FrKF2 (space group R-3m), -2.4% biaxial strain in the (0001) plane
functional: r2SCAN
remark: without LO-TO splitting
highest Γ-point phonon frequency: 252 cm-1

RbKCaH4 (space group I4mm)
functional: revTPSS
remark: doubtful
mh* (harmonic average over directions): 2.245 m0

hexagonal Mg2LaZnP3 (space group P6_3/mmc)
functional: r2SCAN+SOC
mh* (harmonic average over directions): 0.310 m0

Cu2GeS2Se (space group Imm2), +1% biaxial strain in the (001) plane
functional: HSE06
V/N: 20 Å³/atom

cubic Nb3Ru (space group Fm-3m)
functional: LDA
DOS within ~0.2 eV of EF: 0.553 states/eV per atom
Fermi-surface average of vF: 5.413 10⁵ m/s

Au2Al (space group Fm-3m)
functional: PBEsol
V/N: 18 Å³/atom

orthorhombic InGaPSb (space group Pmm2), +1.5% uniaxial deformation along [100]
functional: r2SCAN
V/N: 27 Å³/atom

Sc4YN5 (space group I4/m)
functional: r2SCAN+rVV10
remark: doubtful: it includes the strain energy of another functional's geometry
E_form: -2.2 eV atom⁻¹

AgMg2AlS4 (space group I-42m)
functional: r2SCAN+D4
mh* (harmonic average over directions): 1.739 m0

cubic ZrPt2In (space group Fm-3m)
functional: RPA@r2SCAN
E_form: -0.9 eV atom⁻¹

hexagonal ZrNi2Zn3 (space group P6/mmm)
functional: PBEsol
elastic stiffness c33: 263.9 GPa
elastic stiffness c44: 64.90 GPa
intraband plasma frequency ωp (isotropic average): 4.370 eV
ħω_p,ab: 3.711 eV
c-axis unscreened plasma energy: 5.455 eV
ρ0λ averaged over transport directions: 10.95 10⁻¹⁶ Ω m²

tetragonal CsLi2TeBr (space group I4mm)
functional: PBEsol
theoretical density: 3.944 g/cm3
average nearest-neighbor distance: 2.912 Å
a-axis lattice constant: 4.553 Å
unit-cell parameter c: 14.39 Å
average distance from the Br site to its 4 nearest neighbors: 2.696 Å

Hf2Si (space group I4/mcm)
functional: HSE06
E_form: -0.8 eV atom⁻¹
measured: formation enthalpy = -188.3 kJ/mol

cubic Na2InPb (space group F-43m)
functional: PBEsol
DOS within ~0.2 eV of EF: 0.621 states/eV per atom
Fermi-surface average of vF: 6.489 10⁵ m/s
elastic stiffness c11: 25.15 GPa
elastic stiffness c12: 27.50 GPa
elastic stiffness c44: 9.18 GPa

tetragonal Ga4SnSb2Te (space group I-42m), at 2 gigapascals
functional: r2SCAN
relative volume variation: -3.702 %

rhombohedral MgZn2Be3As3H3 (space group R3)
functional: SOGGA
E_form: 0.0 eV atom⁻¹

orthorhombic Ti2AgAl3 (space group Cmmm)
functional: r2SCAN
distance from silver to the furthest atom in its first coordination sphere: 2.883 Å

trigonal Cu3Ir4Ge2 (space group P-3m1), using the Cu3Co4Ge2 cell parameters
functional: MACE-MPA-0 (machine-learned potential)
wavenumber of the lowest-lying optical phonon at the Brillouin zone centre (negative if imaginary): 100.2 cm-1

triclinic NS2O (space group P-1), at 2 gigapascals
functional: HSE06+D3(BJ)
wavenumber of the lowest-lying optical phonon at the Brillouin zone centre (negative if imaginary): 43.77 cm-1

monoclinic SrAsH (space group P2_1/m)
functional: PBEsol
V/N: 21 Å³/atom

rhombohedral ordered Sr0.5Ca0.5S (space group R-3m)
functional: r2SCAN
remark: doubtful
direction-averaged lattice contribution to the thermal conductivity at room temperature: 8.853 W/m-K
c-axis component of the lattice thermal conductivity tensor at room temperature: 7.815 W/m-K
isotropic average of the lattice thermal conductivity tensor at room temperature in the absence of isotopic disorder: 9.081 W/m-K

HfScInAl (space group I4/mmm)
functional: PET-OMat-S (machine-learned potential)
B0: 83 GPa

tetragonal MoMgZn2 (space group P4/mmm)
functional: HSE06
calculated Eg: 0.0 eV

Li2BaGeO4 (space group I-42m)
functional: TASK
electron effective mass m*: 0.57 m0

tetragonal EuAgSeF (space group P4/nmm), +2% uniaxial deformation along [110]
functional: SOGGA
V/N: 19 Å³/atom
measured: unstrained EuAgSeF (P4/nmm): volume = 19.89 Å³/atom (293 K, diffraction)

cubic CuZnGe (space group F-43m), using the AuZnGe cell parameters
functional: r2SCAN
average nearest-neighbor distance: 2.631 Å
average distance from the Cu site to its 8 nearest neighbors: 2.631 Å

monoclinic In3SbS3 (space group Cm)
functional: r2SCAN
average distance from the Sb site to its 4 nearest neighbors: 2.784 Å

tetragonal Ag2LiAsTe4 (space group I-4)
functional: HISS+SOC
V/N: 31 Å³/atom

CoPdPt2N (space group P4/mmm)
functional: HSE12s
remark: doubtful: it relaxed to a cell whose proportions differ from the given one's by over 8%
wavenumber of the lowest-lying optical phonon at the Brillouin zone centre (negative if imaginary): -85.77 cm-1

orthorhombic CsSnH (space group Ama2)
functional: r2SCAN+SOC
V/N: 34 Å³/atom

monoclinic Cu2MnSiS3Te (space group Cm)
functional: PBEsol
remark: not the ground state; without LO-TO splitting
highest Γ-point phonon frequency: 471 cm-1

rhombohedral InGaSSe (space group R3m), -1% biaxial strain parallel to (0001)
functional: LDA (VWN)
calculated minimum direct band gap: 0.665 eV